Computed values

| Compound | Space group | Case | Theory | Remark | Result | experiment |
|---|---|---|---|---|---|---|
| Sc2CoGa | Fm-3m | (110) surface, 9.0 Å film | DFT-LDA | not the ground state | N(E) within ~0.2 eV of E_F 0.789 states/eV per atom; maximum atom-resolved spin moment 0.000 μ_B | - |
| Sr2Pd5P2 | #123 | La-for-Sr substitution (16-fold site), 1 out of 8 | r2SCAN+SOC | - | N(E) within ~0.4 eV of E_F 0.336 states/eV per atom | - |
| HfTi4Se8Te2 | #164 | neutral Te self-interstitial, 45-atom supercell | r2SCAN+D3(BJ) | - | greatest distance moved by any host atom 3.918 Å | - |
| BaCrO4 | Cmcm | - | GGA-PBEsol | - | average volume per atom 17.5 A^3/atom | BaCrO4 (Pnma): volume = 15.38 Å³/atom (diffraction) |
| Sc2RuZn2 | #139 | (110) face, slab thickness = 9.1 Å | HSE06 hybrid DFT | doubtful: it includes the strain energy of another functional's geometry | specific surface energy 1.48 J m⁻² | - |
| stannite Cu2CdGeSe4 | I-42m | Sb substituting for Ge, 1 in 4 | DFT-LDA | doubtful: it includes the strain energy of another functional's geometry | energy of substitution 1.12 eV | - |
| Y3AgZn2 | P4/mmm | - | r2SCAN+D3(BJ)-ATM | - | N(E) within ~0.2 eV of E_F 0.775 states/eV per atom | - |
| ordered GaAs0.375Sb0.625 | #38 | - | BEEF-vdW | - | calculated HOMO-LUMO gap 0.057 eV | - |